First-principles data

Al2TaNbO8 (Cm), -3% biaxial strain in the (100) plane
functional: SevenNet-0+D3(BJ) (machine-learned potential)
cell volume per atom: 11.6 A^3/atom

C7H7NO3S (P-1), at 4 GPa
functional: rVV10
cell volume per atom: 8.4 A^3/atom
experimental value: C7H7NO3S (P-1) at ambient pressure: volume = 10.10 Å³/atom (120 K, diffraction)

KrF2 (I4/mmm), at 4 GPa
functional: PBEsol+D3(BJ)
cell volume per atom: 15.3 A^3/atom

La2Co2PbGe3Si2 (Ima2)
functional: r²SCAN
cell volume per atom: 19.2 A^3/atom